First-principles data

When Ta1 Ti3 W4(1 0 0) surface (space group Cmm2, no. 35) (6.3 Å film) is calculated with optB88-vdW, the electron work function is 3.9 eV.
When Mg1 Pd4 Sn2 Y1(101̄0) surface (space group R3̄m, no. 166) (4.0 Å film) is calculated with DFT-PBEsol, the electronic density of states near the Fermi level (within about 0.2 eV) is 0.593 states/eV per atom.
We ran DFT-PBEsol on Cs1 K2 O4 Os1(1 0 0) surface (space group I4̄m2, no. 119) (12.8 Å film) and found that its electronic density of states near the Fermi level (within about 0.2 eV) is 0.651 states/eV per atom, its spin polarisation near the Fermi level is 98.34 % and its maximum local spin moment is 0.496 μ_B.
When Ni1 Pd1 Sn2 (space group P3̄m1, no. 164) is calculated with MACE-MPA-0 (machine-learned potential), the GH is 35.11 GPa, the Hill Young's modulus EH is 93.55 GPa, the stiffness matrix element C11 is 125.2 GPa, the stiffness matrix element C12 is 83.37 GPa, the stiffness matrix element C13 is 66.80 GPa and the stiffness matrix element C33 is 152.8 GPa.
We ran rev-vdW-DF2 on the (100) surface of YScAg4 (space group Cmmm) (10.2 Å film) (remark: doubtful: it includes the strain energy of another functional's geometry) and found that its γ_surf is 1.2 J/m^2.
We ran DFT (r2SCAN) on the (0 0 1) surface plane of thallous chloride (TlCl) (space group Fm3̄m, no. 225) (12.7 Å film) and found that its ionization energy is 5.8 eV.
We ran hybrid DFT (HSE06) on the (100) surface of WCo2Ni (space group I-4m2) (7.1 Å film) and found that its calculated bandgap is 0.0 eV.
When Ba3 C3 N3 Rh1(0001) surface (space group P6₃/m, no. 176) (11.5 Å film) is calculated with HISS, the ionization energy is 1.8 eV.
We ran DFT (r2SCAN) on a neutral F vacancy (site 2 of 3) in CsSc2F7 (space group Cmmm) (30-atom cell) and found that its mean outward displacement of first-shell atoms from the defect site is -0.019 Å and its displacement d_max of the most displaced host atom is 0.112 Å.
When the neutral point defect v_Au (9-fold site) in Au4 Ca3 Ge2 (space group C2/m, no. 12) (36-atom cell, from the pure elements) is calculated with hybrid DFT (HSE06) (remark: doubtful: it includes the strain energy of another functional's geometry), the defect formation enthalpy ΔHf is 1.4 eV.
When O2 Sc2 Sn1(1 0 0) surface (space group I4/mmm, no. 139) (7.1 Å film) is calculated with SG4, the electron work function is 3.0 eV.
We ran DFT (r2SCAN) on the neutral point defect v_O (site 1 of 3) in K2 O5 S2 (space group P2₁/m, no. 11) (36-atom cell) and found that its mean outward displacement of first-shell atoms from the defect site is -0.245 Å and its displacement d_max of the most displaced host atom is 0.251 Å.
When the neutral point defect v_Nb (site 2 of 4) in C1 N1 Nb2 (space group P3m1, no. 156) (32-atom cell) is calculated with mBEEF, the electronic density of states near the Fermi level (within about 0.4 eV) is 0.317 states/eV per atom.
When Ga2Al3 (space group R-3m) is calculated with DFT (r2SCAN), the electronic density of states near the Fermi level (within about 0.4 eV) is 0.338 states/eV per atom.
We ran DFT (r2SCAN) on Mg1 O3 Zn2(112̄0) surface (space group P3̄m1, no. 164) (9.0 Å film) and found that its calculated bandgap is 1.2 eV. In the lab, Mg1 O3 Zn2 (alloy, P63mc) shows a band gap of 3.99 eV (film, optical transmission).
We ran DFT-PBEsol on chalcopyrite CdSnAs2 (space group I-42d) (remark: doubtful: the k-mesh, or the interpolation on it, may be too coarse) and found that its unit-cell parameter a is 6.170 Å and its cell length c is 11.78 Å. When it is measured, a = 6.092 Å (chalcopyrite, X-ray diffraction).
When Zr4WZn3 (space group P4/mmm) is calculated with DFT-PBEsol, the B0 is 126 GPa.
We ran DFT (LDA) on Sn2PtS6 (space group C2/m) and found that its CBM effective mass is 0.43 mₑ.
When the point defect H_N (site 1 of 2) in C1 N2 Nb3 (space group P2₁, no. 4) (1 in 8) is calculated with DFT (r2SCAN), the substitution energy is 2.6 eV.
When As2 Se3 Si1 Y6 (space group C2/m, no. 12) is calculated with DFT-PBEsol, the electronic density of states near the Fermi level (within about 0.4 eV) is 0.281 states/eV per atom.
When the neutral point defect Mg_Au in Au2 Bi1 Mg1 (space group P4/mmm, no. 123) (32-atom cell) is calculated with DFT (r2SCAN) (remark: doubtful), the electronic density of states near the Fermi level (within about 0.4 eV) is 0.319 states/eV per atom.
When O4 Pd1 Pt1 Rb2 (space group Amm2, no. 38) is calculated with DFT-PBEsol, the elastic Debye temperature θD is 188.9 K.
We ran DFT (r2SCAN) on Hf5 Sn4 (space group P6₃/mcm, no. 193) and found that its unit-cell parameter a is 8.725 Å and its cell length c is 5.891 Å.
When Ir1 Sn2(3 1 1) surface (space group Fm3̄m, no. 225) (5.7 Å film) is calculated with WC, the electronic density of states near the Fermi level (within about 0.2 eV) is 0.583 states/eV per atom.